Calculated properties

MgZrCo4 (F-43m) by HSE06 => magnetization M 1.0 μB/atom
IrMnTe (F-43m, cubic) by r²SCAN => magnetization M 1.3 μB/atom
manganese diboride (P6₃/mmc, hexagonal) by AM05 => magnetization M 0.2 μB/atom [lab value: MnB2 (AlB2 type, P6/mmm): saturation moment per atom 0.0833 μB (bulk magnetic measurements)]
CuGeF₆ (P-1, triclinic), -1.5% equibiaxial strain in (001), other strain components zero by r²SCAN => magnetization M 0.1 μB/atom
FeMn₂Nb₃ (P4/mmm, tetragonal) by optB88-vdW+SOC => magnetization M 0.1 μB/atom
spinel nickel germanate, +2% equibiaxial strain in (001) by optB86b-vdW => magnetization M 0.6 μB/atom
Ni₃PtO₆ (R3, rhombohedral), +1% equibiaxial strain in (0001) by MVS => magnetization M 0.0 μB/atom
V₃HfC₂N₂ (P3m1, trigonal), lattice fixed to that of HfTa₃C₂N₂ by HSE06 => magnetization M 0.6 μB/atom
Ru₄NiCo₃ (Im-3m, cubic), lattice fixed to that of Co₃NiMn₄ by r²SCAN => magnetization M 1.0 μB/atom
Al₂TiInSb₄ (I-4, tetragonal) by HSE06 => magnetization M 0.1 μB/atom
SnMn₂Se₄ (Cmmm, orthorhombic) by HSE06 => magnetization M 0.0 μB/atom
Cu₅Mn (Cmmm, orthorhombic) by r²SCAN+rVV10 => magnetization M 0.7 μB/atom
Al₂Pt₅Gd (I4/mmm, tetragonal) by HSEsol => magnetization M 0.9 μB/atom
FeMgF₆ (R-3, rhombohedral), +2.4% equibiaxial strain in (0001) by PBEsol (remark: doubtful: two programs disagree under PBEsol) => magnetization M 0.5 μB/atom
CoMnEuP₂ (I-4m2, tetragonal) by PBEsol => magnetization M 1.4 μB/atom
InMn₂AgTe₄ (I-42m, tetragonal), -0.75% equibiaxial strain in (001) by r²SCAN => magnetization M 0.0 μB/atom
MoGaOI4 (C2) by HSE06 => magnetization M 0.1 μB/atom
VAlGaInAs₄ (Pm, monoclinic) by B1WC => magnetization M 0.2 μB/atom
Sr2Co3O5 (Immm) by LDA => magnetization M 0.7 μB/atom
YTiAg4 (Cmmm) by r²SCAN+SOC => magnetization M 0.2 μB/atom
Al₆Rh₄ReMn (I4/mmm, tetragonal) by vdW-DF-cx => magnetization M 0.2 μB/atom
chromium sulfide bromide (Pmmn, orthorhombic) by rVV10 => magnetization M 1.0 μB/atom [lab value: saturation moment per atom 0.9167 μB (orthorhombic layered van der Waals, single crystal, in a saturating field, magnetization)]
LuCr2Si2 (I4/mmm) by HSE06 => magnetization M 0.0 μB/atom
PdCu₂Ti (P4/mmm, tetragonal) by HSE06 => magnetization M 0.5 μB/atom
NiPt₇ (Fm-3m, cubic), -1% equibiaxial strain in (001) by optB88-vdW (remark: doubtful) => magnetization M 0.2 μB/atom
GeV₂S₄Se₂ (P-3m1, trigonal) by rVV10+SOC => magnetization M 0.2 μB/atom
γ-nickel orthosilicate, +3% equibiaxial strain in (111) by HSE06 => magnetization M 0.6 μB/atom
TbOF (P4/nmm) by r²SCAN => magnetization M 2.0 μB/atom
CoKO₂ (P4/nmm, tetragonal), +2% equibiaxial strain in (001) by PBEsol (remark: not the ground state) => magnetization M 1.0 μB/atom
Al₂NiPtCo₂ (P4mm, tetragonal) by PBEsol => magnetization M 0.2 μB/atom
TaRuVO₆ (P4₂nm, tetragonal) by r²SCAN (remark: doubtful) => magnetization M 0.0 μB/atom
AlNiCo₂ (P4/mmm, tetragonal), under uniaxial strain of -3% in the [110] direction, other dimensions fixed by HSE03 => magnetization M 0.9 μB/atom